Computed values

crystal	space group	case	experiment	theory	remark	result
monoclinic CuLi7	C2/m, no. 12	-	-	DFT (PBEsol)	-	formation energy 0.03 eV per atom
monoclinic V2WHfC4	C2/m, no. 12	-	-	r²SCAN+D3(BJ)	-	average DOS within approximately ±0.2 eV of the Fermi level 0.409 states/eV per atom
tetragonal Li3Ba2Se2Te2	I4/mmm, no. 139	-	-	r2SCAN meta-GGA	-	average DOS within approximately ±0.2 eV of the Fermi level 0.178 states/eV per atom
Cd3Zn2Se3Te2	Cm	-0.75% uniaxial strain along [100]	-	Stillinger-Weber (force field)	-	E_strained − E_unstrained 0.379 meV atom⁻¹; tension-positive uniaxial stress -0.580 GPa
tetragonal PtCr3N	P-4m2, no. 115	-	-	r2SCAN meta-GGA	-	total magnetic moment per atom 0.00 Bohr magnetons per atom
YSc2GaN4	P1	Cm order with 54% unlike pairs	-	HSE06 hybrid DFT	-	theoretical E_gap 1.70 eV
Bi2Te3	P-3m1	-1% biaxial strain in the (0001) plane	unstrained Bi2Te3 (R-3m): volume 33.95 Å³/atom (diffraction)	rev-vdW-DF2	-	V/N 35.4 Å3/atom
CH7N7O4	Pc	-	-	r²SCAN+D3(BJ)	doubtful	electron effective mass 6.60 m₀
tetragonal NiPt2Zr	I4/mmm, no. 139	-	-	rev-vdW-DF2	-	average DOS within approximately ±0.2 eV of the Fermi level 0.541 states/eV per atom; Fermi-surface average of vF 3.575 10⁵ m/s
rhombohedral Ga3OsMg2	R-3m, no. 166	-	-	SevenNet-l3i5 (machine-learned potential)	-	bulk modulus 110 GPa
cubic Zn12FeMn3	Im-3m, no. 229	-	-	MACE-MPA-0 (machine-learned potential)	without LO-TO splitting	highest optical phonon frequency at Γ 204 1/cm
cubic PdTa3	Pm-3n, no. 223	-	-	HSE06 hybrid DFT	-	lowest ω_opt(Γ) (< 0 if imaginary) 69.84 1/cm
trigonal GaCo3Mn5Nb3	P3m1, no. 156	-	-	PET-OMat-S (machine-learned potential)	-	V/N 12.8 Å3/atom
β-tin	-	-	volume 27.06 Å³/atom (298 K, diffraction)	SG4	-	V/N 26.6 Å3/atom
monoclinic WRe4Ta2	C2/m, no. 12	-	-	r²SCAN-L	-	formation energy -0.12 eV per atom
orthorhombic Al4NiPt4Ru	Amm2, no. 38	-	-	HSE06 hybrid DFT	-	formation energy -0.75 eV per atom
Hf2V2C3N	R-3m	-	-	vdW-DF2	-	average DOS within approximately ±0.2 eV of the Fermi level 0.332 states/eV per atom
Ag3RuF7	Cm	-	-	SevenNet-l3i5 (machine-learned potential)	-	formation energy -1.37 eV per atom
tetragonal WTi	I4_1/amd, no. 141	-	-	DFT-LDA	-	average DOS within approximately ±0.4 eV of the Fermi level 1.442 states/eV per atom
trigonal PdCs2TeO6	P-3m1, no. 164	-	-	r2SCAN meta-GGA	-	Voigt–Reuss–Hill shear modulus 14.53 GPa; VRH Young's modulus 38.53 GPa; elastic stiffness coefficient c11 43.31 GPa; elastic stiffness coefficient c12 19.63 GPa; elastic stiffness coefficient c13 8.00 GPa
MgIn2SiO6	R-3	-	-	r2SCAN meta-GGA	-	formation energy -2.35 eV per atom
monoclinic Ag5Te2Cl	C2/m, no. 12	lattice fixed to that of Ag5Se2Cl	-	PBE0-1/3	-	theoretical Eg^dir 2.864 eV
MgY2O4	Cmce	-	-	DFT (PBEsol)	-	electron effective mass 1.11 m₀
α-boron oxide	-	[0001] axis strained uniaxially by +3%	unstrained B2O3 (P3121): volume 9.05 Å³/atom (diffraction)	r2SCAN meta-GGA	-	V/N 9.4 Å3/atom
double perovskite CoFeLa2O6	R-3, no. 148	[0001] axis strained uniaxially by -1.5%	-	SCAN	-	maximum local spin moment 3.965 μB
tetragonal HgCuAgGeS4	I-4, no. 82	-	-	PET-MAD-S 1.6 (machine-learned potential)	-	elastic stiffness coefficient c44 28.02 GPa; ν_VRH 0.356; polycrystalline longitudinal sound velocity 4.012 km s⁻¹; polycrystalline shear wave velocity 1.897 km s⁻¹; θD^el 228.7 K
CrSi2-type Al2W	-	-	-	r²SCAN+SOC	-	V/N 15.2 Å3/atom
tetragonal silver gallium sulfide	-	(110) in-plane biaxial strain of +0.8%	unstrained AgGaS2 (chalcopyrite, I-42d): a = 5.755, c = 10.28 Å (298 K), density 4.72 g/cm³ (X-ray)	HSE06 hybrid DFT	-	unit-cell parameter a 5.768 Å; unit-cell parameter c 10.54 Å; density 4.580 g/cm³; mean NN distance 2.362 Å; minimum first-shell distance around S 2.293 Å; longest center-to-vertex distance in the S coordination polyhedron 2.582 Å
trigonal ordered Ta0.5Nb0.5S2	P-3m1, no. 164	(0001) in-plane biaxial strain of +1%	-	r²SCAN+D3(BJ)	-	V/N 19.5 Å3/atom
trigonal ZrCaSO6	P312, no. 149	-	-	BEEF-vdW	-	elastic stiffness coefficient c33 118.2 GPa; elastic stiffness coefficient c44 33.80 GPa; ν_VRH 0.301; polycrystalline longitudinal sound velocity 6.625 km s⁻¹; polycrystalline shear wave velocity 3.534 km s⁻¹; θD^el 506.2 K
VMo3B4	P-1	-	-	r2SCAN meta-GGA	-	theoretical E_gap 0.00 eV
rhombohedral FeAlO3	R-3c, no. 167	-	-	DFT (PBEsol)	doubtful	reflectance at 589 nm 29.21 %; index of refraction at 589 nm 1.970; k (589 nm) 1.520; index of refraction at 193 nm 1.817; k (193 nm) 1.563